We ran PBEsol+D3 on Ag2ZnSiS4 (Pmn21) (-2% biaxial strain in the (001) plane) and found that its volume is 19.1 Å³ per atom. We ran hybrid DFT (HSE06) on LiSn2Cl5 (P1) and found that its volume is 29.8 Å³ per atom. When NaZr2BiTe2 (R-3m) (under 1.5 GPa pressure) is calculated with DFT (LDA), the volume is 25.9 Å³ per atom. When Au6As2O6SeS (R3) is calculated with MACE-MPA-0 (machine-learned potential), the volume is 21.1 Å³ per atom. When ordered Cd0.25Zn0.75Se0.25Te0.75 (R3m) (under 2 GPa pressure) is calculated with DFT (r2SCAN), the volume is 27.6 Å³ per atom. We ran DFT (r2SCAN) on CaCo2SiGa (I4mm) and found that its volume is 15.6 Å³ per atom. We ran DFT-PBEsol on ordered Al0.25Ga0.75P0.75As0.25 (R3m) and found that its volume is 20.8 Å³ per atom. When Y3InN (Pm-3m) ((001) plane strained biaxially by +1.5%) is calculated with AM05, the volume is 22.3 Å³ per atom. We ran rMS-RPBEl on ScCoFeGe2 (I-4m2) ((001) plane strained biaxially by -2.25%) and found that its volume is 14.4 Å³ per atom. We ran r2SCAN+SOC on BaAgZn2 (R3m) and found that its volume is 25.6 Å³ per atom. When unstrained BeO (P63mc) is measured, the volume is 6.90 Å³/atom (diffraction). When wurtzite BeO (P63mc) (+2% uniaxial strain along [11-20]) is calculated with DFT-PBEsol, the volume is 7.0 Å³ per atom. We ran HSE12s+SOC on Nb5Hf (C2/m) and found that its volume is 18.6 Å³ per atom. When MgScCu4 (F-43m) (under uniaxial strain of -1% in the [111] direction) is calculated with OFR2, the volume is 14.0 Å³ per atom. We ran MACE-MPA-0 (machine-learned potential) on InGa6P7 (R3m) and found that its volume is 21.7 Å³ per atom. When Hf2TiCoV4Ge4 (Amm2) is calculated with SCAN+rVV10, the volume is 15.1 Å³ per atom. When GaAl2PSb2 (P3m1) is calculated with DFT-PBEsol, the volume is 25.9 Å³ per atom.